When Sc2GaAlO6 in P-6m2 (-0.75% uniaxial strain along [1-100]) is calculated with r2SCAN meta-GGA, the mean atomic volume is 10.6 Å3/atom.
When TaBiCa2O6 in P21/c, monoclinic is calculated with DFT (PBEsol), the mean atomic volume is 13.7 Å3/atom.
When SnZrPbBaO6 in Pmmm, orthorhombic is calculated with DFT (PBEsol), the mean atomic volume is 14.1 Å3/atom.
When NbPbO3 in Pm-3m, cubic is calculated with DFT (PBEsol), the mean atomic volume is 13.2 Å3/atom.
When cubic SnTiO3 in Pm-3m is calculated with DFT (PBEsol), the mean atomic volume is 11.9 Å3/atom.
We ran PET-OMat-S (machine-learned potential) on LaSbAl2O6 in R3 and found that its mean atomic volume is 11.2 Å3/atom.
When HfNiO3 in R-3, rhombohedral is calculated with DFT (PBE), the mean atomic volume is 11.5 Å3/atom.
Experiment gives unstrained AlAs (F-43m) a volume of 22.67 Å³/atom (diffraction). We ran rev-vdW-DF2 on wurtzite aluminum arsenide in P63mc, hexagonal (-3% biaxial strain in the (0001) plane) and found that its mean atomic volume is 22.4 Å3/atom.